DFT results

Q: What does PET-OMat-S+D3(BJ) (machine-learned potential) give for TaIrS4 (space group No. 31)?
A: The cell volume per atom is 18.6 A^3/atom.

Task: estimate the DFT-PBE result for ω-Ti.
Answer: electronic DOS in a window of about ±0.2 eV centered on the Fermi energy 0.949 states/eV per atom and ⟨v_F⟩ 2.301 10⁵ m/s

Task: estimate the DFT-PBEsol result for rutile GeO2 (001) (thickness t = 4.3 Å).
Answer: surface energy σ 2.48 J/m2

Task: estimate the optB86b-vdW result for the (110) surface of CrCo2Al (space group Fm-3m) (8.0 Å film) (remark: doubtful).
Answer: electronic DOS in a window of about ±0.2 eV centered on the Fermi energy 1.151 states/eV per atom, spin polarization near the Fermi level 51.57 % and largest local spin magnetic moment μ_spin 2.044 μ_B

Q: What does DFT-PBE give for a Bi-for-Mg substitution in MgAl2HfO6 (space group No. 44) (1/4 substitution)?
A: The unit cell dimension a is 5.268 Å, the unit-cell parameter b is 7.533 Å, the c-axis length is 5.101 Å, the ⟨d_NN⟩ (dopant site, 5-fold coordination) is 2.473 Å and the relative change in volume per atom is 2.853 %.

In the lab, Mn3Si (Fm-3m) shows an ordered moment of 0.2 μB (Heusler type, for Mn, Mn II site, approximate).
Q: What does DFT-PBEsol give for Mn3Si (space group Fm-3m) (remark: doubtful)?
A: The electronic DOS in a window of about ±0.2 eV centered on the Fermi energy is 0.934 states/eV per atom, the ⟨v_F⟩ is 1.820 10⁵ m/s, the spin polarization near the Fermi level is 74.25 % and the largest local spin magnetic moment μ_spin is 2.192 μ_B.

Q: What does DFT-PBE give for diamond cubic Si (111) (space group No. 227) (9.5 Å thick hydrogen-passivated film)?
A: The E_vac − E_VBM is 4.84 eV.

In the lab, FeSe2 (Pnnm) shows a volume of 16.52 Å³/atom (198 K, diffraction).
Task: estimate the DFT-r2SCAN result for marcasite-type FeSe2 (space group No. 58) (remark: doubtful).
Answer: cell volume per atom 16.4 A^3/atom

Measurements on unstrained Li2SrGeS4 (tetragonal, I-42m) find a = 6.542, c = 7.751 Å.
Task: estimate the DFT (LDA) result for Li2SrGeS4 (space group I-42m) (under +0.8% of biaxial strain in the (001) plane).
Answer: unit cell dimension a 6.505 Å and c-axis length 7.510 Å

Task: estimate the RPBE result for a neutral Pb vacancy in PbSnSeTe (space group No. 160) (28-atom supercell, referenced to the pure elements) (remark: doubtful: it includes the strain energy of another functional's geometry).
Answer: formation energy 1.22 eV

Task: estimate the DFT-r2SCAN result for SnSi5C6 (space group C2).
Answer: unit cell dimension a 9.972 Å, unit-cell parameter b 4.471 Å and c-axis length 6.316 Å

Q: What does PET-OMAD-S (machine-learned potential) give for In4GaAlAs2P4 (space group No. 8)?
A: The longitudinal wave speed c_L in a polycrystal is 4.794 km s⁻¹, the polycrystalline transverse sound velocity is 2.602 km s⁻¹ and the Debye temperature from elastic constants is 297.7 K.

Q: What does DFT-PBE give for a neutral Pd vacancy in cubic PdSe2 (supercell of 24 atoms, under palladium-rich conditions)?
A: The formation energy is 0.73 eV.

Task: estimate the rev-vdW-DF2 result for a (100) thin film of TiMoSi2 (ca. 8 Å thick, in the ordered crystal's own setting, outermost Ti sites occupied by Ta).
Answer: electronic DOS in a window of about ±0.2 eV centered on the Fermi energy 0.596 states/eV per atom

Q: What does DFT-r2SCAN give for a (001) thin film of FeB (~8 Å thick, outermost Fe replaced by Ni)?
A: The magnetic moment is 0.76 μ_B/atom.

Task: estimate the DFT-PBE result for δ-WN (11-20) (thickness t = 7.2 Å).
Answer: surface energy σ 1.78 J/m2